Calculated properties

[DFT (r2SCAN)] zincblende CoN: volume per atom = 9.4 Å³ per atom
[DFT-PBEsol] ordered Ga0.25Al0.75N (No. 156), ε_biax = -1% in the (0001) plane: volume per atom = 10.5 Å³ per atom
[CHGNet 0.3.0 (machine-learned potential)] Ba2Bi2O5 (No. 14), ε_biax = +2.4% in the (001) plane: volume per atom = 21.0 Å³ per atom
[DFT-PBE] orthorhombic BaTiO3, uniaxially strained by +1% along [010]: volume per atom = 13.7 Å³ per atom; vs experiment: unstrained BaTiO3 (Amm2): volume = 12.85 Å³/atom (diffraction)
[DFT (LDA)] HfZr3O8 (C2/m), at 16 GPa: volume per atom = 9.9 Å³ per atom
[MACE-MPA-0 (machine-learned potential)] Nb8AsP7 (C2), +0.5% uniaxial strain along [100]: volume per atom = 15.8 Å³ per atom
[DFT-PBEsol] MgSi3 (No. 187) (remark: doubtful: it relaxed to a cell whose proportions differ from the given one's by over 8%): volume per atom = 15.7 Å³ per atom
[SevenNet-0 (machine-learned potential)] ordered ZnS0.5Se0.5 (No. 156), ε_biax = +3% in the (0001) plane: volume per atom = 22.8 Å³ per atom